Simulation summary

| Compound | Space group | System | Theory | Result | observed |
|---|---|---|---|---|---|
| InGa5BAs7 | R3m | Cd substituting for In, sublattice concentration 1/4 | DFT (PBEsol) | a-axis length 3.944 Å; lattice parameter c 68.65 Å; mean dopant–neighbour distance over the 4 closest atoms 2.561 Å; change in average atomic volume -0.364 % | - |
| Nb4Co5Sb5 | I-4 | Zr substituting for Nb, sublattice concentration 1/8 | DFT (PBEsol) | a-axis length 9.249 Å; lattice parameter c 5.901 Å; mean dopant–neighbour distance over the 4 closest atoms 2.567 Å; change in average atomic volume 0.968 % | - |
| ZrRhSn | P-62c | - | DFT (r2SCAN) | a-axis length 7.353 Å; lattice parameter c 7.296 Å | a = 7.342, c = 7.218 Å (X-ray diffraction) |
| gallium selenide | P-6m2 | - | r2SCAN+rVV10 | a-axis length 3.758 Å; lattice parameter c 16.05 Å | a = 3.755 Å |
| α-magnesium sesquicarbide | - | Ni substituting for Mg, x_Ni = 25% | DFT (r2SCAN) | a-axis length 5.087 Å; b lattice parameter 6.491 Å; lattice parameter c 3.535 Å; mean dopant–neighbour distance over the 5 closest atoms 2.131 Å; change in average atomic volume -6.447 % | - |
| ditantalum silicide | Pnma | - | DFT (r2SCAN) | a-axis length 6.720 Å; b lattice parameter 3.493 Å; lattice parameter c 8.298 Å; D_calc 13.30 g/cc; nearest-neighbor distance averaged over all atoms 2.570 Å; minimum distance between any two atoms 2.537 Å | Ta2Si (tetragonal, I4/mcm): density = 13.54 g/cm³ (X-ray density) |
| Ba2Bi2O7 | Imma | Sb substituting for Bi (site 1 of 2), sublattice concentration 1/8 | DFT (r2SCAN) | a-axis length 7.974 Å; b lattice parameter 10.98 Å; lattice parameter c 8.154 Å; mean dopant–neighbour distance over the 6 closest atoms 2.017 Å; change in average atomic volume -1.243 % | - |
| Hf4SbAs2P | P-6m2 | Bi substituting for Sb, sublattice concentration 1/4 | DFT (r2SCAN) | a-axis length 3.808 Å; lattice parameter c 12.97 Å; mean dopant–neighbour distance over the 6 closest atoms 2.965 Å; change in average atomic volume 0.438 % | - |
| Ag2CdSiS3Te | Cm | - | hybrid DFT (HSE06) | a-axis length 8.254 Å; b lattice parameter 7.976 Å; lattice parameter c 7.173 Å; D_calc 4.910 g/cc; nearest-neighbor distance averaged over all atoms 2.346 Å; angle between the a and c axes of the conventional cell 123.8 degrees | - |
| D024 TiPt3 | P63/mmc | Re substituting for Pt (site 1 of 2), sublattice concentration 1/24 | DFT (r2SCAN) | a-axis length 5.538 Å; lattice parameter c 9.047 Å; mean dopant–neighbour distance over the 12 closest atoms 2.752 Å; change in average atomic volume -0.211 % | - |
| Co3Ni2Cu5 | P3m1 | Fe substituting for Cu (site 1 of 5), x_Fe = 5% | DFT (r2SCAN) | a-axis length 2.491 Å; lattice parameter c 20.58 Å; mean dopant–neighbour distance over the 12 closest atoms 2.525 Å; change in average atomic volume 0.162 % | - |
| BaMgAu2Al2 | P-3m1 | - | DFT (r2SCAN) | a-axis length 4.502 Å; lattice parameter c 7.922 Å | - |
| Pt2Si3 | P63/mmc | Re substituting for Pt, x_Re = 25% | DFT (r2SCAN) | a-axis length 3.838 Å; lattice parameter c 12.35 Å; mean dopant–neighbour distance over the 8 closest atoms 2.532 Å; change in average atomic volume -0.907 % | - |
| famatinite Cu3SbS4 | I-42m | - | DFT (r2SCAN) | a-axis length 5.371 Å; lattice parameter c 10.74 Å | a = 5.38 Å (X-ray powder photographs) |
| Ca4Au3Sb | I4/mmm | Pt substituting for Au (14-fold site), sublattice concentration 1/12 | DFT (r2SCAN) | a-axis length 5.245 Å; lattice parameter c 14.34 Å; mean dopant–neighbour distance over the 14 closest atoms 3.348 Å; change in average atomic volume -0.678 % | - |
| Cd6S5Se | P1 | Cl substituting for S (site 2 of 3), sublattice concentration 1/15 | DFT (r2SCAN) | a-axis length 5.950 Å; b lattice parameter 7.298 Å; lattice parameter c 8.428 Å; mean dopant–neighbour distance over the 4 closest atoms 2.794 Å; change in average atomic volume 1.754 % | - |